{"compound": "tetragonal Pt3FeCo4", "space_group": "#139", "system": "+3% biaxial strain in the (001) plane", "method": "PET-OMat-S (machine-learned potential)", "energy relative to the unstrained cell [meV/atom]": 17.47, "mean in-plane stress, positive in tension [GPa]": 6.610}
{"compound": "tetragonal ordered Sn0.1Si0.9", "space_group": "#82", "system": "on the lattice of GeSi9", "method": "r²SCAN", "hole mass (harmonic mean over directions) [m_e]": 0.219}
{"compound": "rhombohedral CuHFCl", "space_group": "#160", "system": "-1% biaxial strain in the (0001) plane", "method": "PET-MAD-S 1.6+D3(BJ) (machine-learned potential)", "volume [Å³ per atom]": 16.7}
{"compound": "monoclinic Ta2O5", "space_group": "#8", "system": "+4.5% shear strain between [100] and [010]", "method": "r²SCAN", "remark": "doubtful", "hole mass (harmonic mean over directions) [m_e]": 2.346}
{"compound": "rutile IrO2", "system": "-2% uniaxial strain along [110]", "experimental value": "unstrained IrO2 (P42/mnm): volume = 10.68 Å³/atom (diffraction)", "method": "r²SCAN", "volume [Å³ per atom]": 10.5}
{"compound": "tetragonal CrZr2B2", "space_group": "#127", "system": "+3% biaxial strain in the (001) plane", "method": "GGA-PBE", "remark": "not the ground state", "magnetic moment [μB per atom]": 0.20}
{"compound": "hexagonal ordered In0.5Ga0.5Te", "space_group": "#187", "method": "PBE0@PBE", "theoretical smallest direct gap [eV]": 1.385}
{"compound": "trigonal Ge2SbGaTe5", "space_group": "#156", "system": "+3% biaxial strain in the (0001) plane", "method": "DFT-LDA", "remark": "doubtful", "density of states within about 0.2 eV of the Fermi level [states/eV per atom]": 0.231}
{"compound": "tetragonal ordered GaP0.8Sb0.2", "space_group": "#82", "system": "on the lattice of In5P4Sb", "method": "RPBE", "theoretical band gap [eV]": 0.00}
{"compound": "tetragonal LaLiSb2O7", "space_group": "#119", "method": "GGA-PBEsol", "electron effective mass [electron masses]": 0.26}
{"compound": "Na3As-type Na3Sb", "system": "at 1.5 GPa", "method": "r²SCAN", "change in volume [%]": -5.944}
{"compound": "CdZn2O3", "space_group": "P3m1", "method": "GGA-PBE", "shear modulus (Hill average) [GPa]": 29.39, "Young's modulus (Hill average) [GPa]": 81.00, "elastic constant C11 [GPa]": 155.9, "elastic constant C12 [GPa]": 83.12, "elastic constant C13 [GPa]": 80.95, "elastic constant C33 [GPa]": 202.6}